## SnTiSrBaO₆ [F4̄3m]
GW (G0W0@PBE) results
calculated direct band gap: 5.068 eV

## lithium iodide [P6₃mc]
DFT (PBEsol) results
ΔH_f: -1.4 eV per atom
experiment: LiI (cubic, Fm-3m): formation enthalpy -270.3 kJ/mol (298 K)

## HfZrPb₂O₆ [P4/mmm]
DFT (PBEsol) results
remark: doubtful: it includes the strain energy of another functional's geometry
ΔH_f: -2.6 eV per atom

## zirconium titanate [Cmmm], -1% (001) biaxial strain
DFT (r2SCAN) results
m_h* (harmonic average over directions): 1.927 m_0

## ScTaIn2As2 [F222], +2.25% biaxial strain in the (001) plane
PBEsol+SOC results
electronic DOS in a window of about ±0.2 eV centered on the Fermi energy: 0.497 states/eV per atom

## W₂S₃Se [P3m1], at a pressure of 1.5 GPa
GFN1-xTB (tight binding) results
atomic volume: 17 Å^3/atom

## Sn₃Ge₅ [P3m1], -1% (0001) biaxial strain
PET-OMat-S (machine-learned potential) results
atomic volume: 28 Å^3/atom

## PbMn₂CaO₆ [Amm2]
DFT (r2SCAN) results
calculated k-mesh bandgap (can be wider than the actual bandgap, values under 0.1 eV given as 0): 0.00 eV

## HfTa3NbC5 [I4mm]
SevenNet-l3i5 (machine-learned potential) results
remark: without LO-TO splitting
highest Γ-point phonon frequency: 626 cm^-1

## 2H-gallium(III) antimonide
DFT (r2SCAN) results
remark: doubtful: it includes the strain energy of another functional's geometry
ΔH_f: -0.2 eV per atom
experiment: GaSb (F-43m): formation enthalpy -41.8 kJ/mol, or -0.217 eV/atom (298 K)

## Y₂MgH₈, 2D sheet
PET-OMat-S (machine-learned potential) results
lowest Γ-point phonon frequency excluding acoustic modes (imaginary reported as negative): -143.4 cm^-1

## tripotassium arsenide [P6₃/mmc]
DFT (PBEsol) results
B_0: 14 GPa

## PbZnSSe [P3m1]
DFT (PBEsol) results
lowest Γ-point phonon frequency excluding acoustic modes (imaginary reported as negative): -26.88 cm^-1

## PdNi7 [Pmmm]
SevenNet-0 (machine-learned potential) results
Hill-averaged shear modulus G_H: 69.45 GPa
Young's modulus E in the Hill approximation: 188.3 GPa

## ScGa2Y3N6 [Cm]
DFT (PBEsol) results
atomic volume: 15 Å^3/atom

## Ag₃Pt [Pm3̄m]
AM05 results
atomic volume: 16 Å^3/atom

## GaInSe₂ [R3m]
SevenNet-0+D3(BJ) (machine-learned potential) results
remark: without LO-TO splitting
highest Γ-point phonon frequency: 254 cm^-1

## NiAs-type manganese monoantimonide, +1% (0001) biaxial strain
DFT (PBE) results
net magnetic moment μ: 1.6 μ_B/atom
experiment: unstrained MnSb (P63/mmc): saturation moment per atom 1.76 μB (extrapolated to 0 K)

## Zr₅Hf₂CN₆ [Cm], +2.4% (001) biaxial strain
DFT (PBEsol) results
longest Zr bond length in the first coordination shell: 2.379 angstrom
strain perpendicular to the (001) plane: -1.623 %

## La₂MgGe₂ [P4/mbm]
DFT (PBEsol) results
atomic volume: 25 Å^3/atom

## LuVMo2 [P2/m]
DFT (r2SCAN) results
atomic volume: 17 Å^3/atom

## ZnPbSe₂ [P6̄m2]
hybrid DFT (HSE06) results
remark: doubtful: the step to a band edge, which was taken from another method's bands, may not hold here
calculated direct band gap: 0.707 eV

## GaAlN2 [P3m1], -1.5% uniaxial strain along [11-20]
HSE06@PBE results
calculated direct band gap: 4.364 eV

## ice VIII (dihydrogen monoxide), -1% (001) biaxial strain
PBE+D3(BJ) results
atomic volume: 6 Å^3/atom
experiment: unstrained H2O (I41/amd): volume 6.20 Å³/atom (diffraction)